Crystal, Symmetry, Case, Functional, Remark, Result, experiment
ZnPbSeTe, "P3m1, trigonal", -, PBE, -, softest optical mode frequency at q = 0 (negative if unstable) 22.13 cm⁻¹, -
indium scandium aluminum nitride (In2ScAlN4), "Cm, monoclinic", -, PBEsol0, -, theoretical band gap 3.02 eV, -
WMoAl10 intermetallic, "P312, trigonal", ε_biax = +1% in the (0001) plane, PBE, -, unit cell dimension a 4.961 Å; c-axis length 8.840 Å; ρ_calc 4.845 g/cm3; mean distance to the closest neighbouring atom 2.754 Å; shortest center-to-vertex distance in the Al coordination polyhedron 2.747 Å; maximum distance from Al to its first-shell neighbors 2.917 Å, -
tungsten titanium selenide (WTiSe4), -, two-dimensional (2D) nanosheet, PBEsol, -, DOS within ~0.2 eV of E_F 0.526 states/eV per atom, -
defect chalcopyrite CdGa2Te4, -, -, HSE06@PBE, -, theoretical lowest direct bandgap 1.667 eV, -
rock-salt LaAs, Fm-3m, -, RPBE, -, mean atomic volume 30.5 Å³ per atom, volume = 29.09 Å³/atom (diffraction)
Bi2TeSe, "P3m1, trigonal", -, PBE+D3(BJ), -, formation energy per atom -0.26 eV atom⁻¹, -
hafnium telluride (HfTe2), "P-3m1, trigonal", -, PBE+D3(BJ), without LO-TO splitting, highest phonon wavenumber at q = 0 (without LO–TO splitting) 185 cm⁻¹, -
Pt4GeSi3, Pm, +1% biaxial strain in the (001) plane, PBE, -, theoretical band gap 0.00 eV, -
scandium bismuth gallium oxide (ScBi2GaO6), "R3, rhombohedral", -, PBEsol, -, unit cell dimension a 5.616 Å; c-axis length 14.02 Å; ρ_calc 8.181 g/cm3; mean distance to the closest neighbouring atom 2.060 Å; shortest center-to-vertex distance in the Bi coordination polyhedron 2.313 Å; maximum distance from Bi to its first-shell neighbors 2.486 Å, -
Cs2Cd2Sb2SeS5, "Cm, monoclinic", -, LDA, -, ρ_calc 4.826 g/cm3; mean distance to the closest neighbouring atom 2.674 Å; unit cell dimension a 15.03 Å; b-axis length 4.085 Å; c-axis length 10.91 Å; interaxial angle β in the conventional cell 91.41 °, -
TiCoAl2 intermetallic, "P4/mmm, tetragonal", -, EAM (force field), -, bulk modulus B 110 GPa, -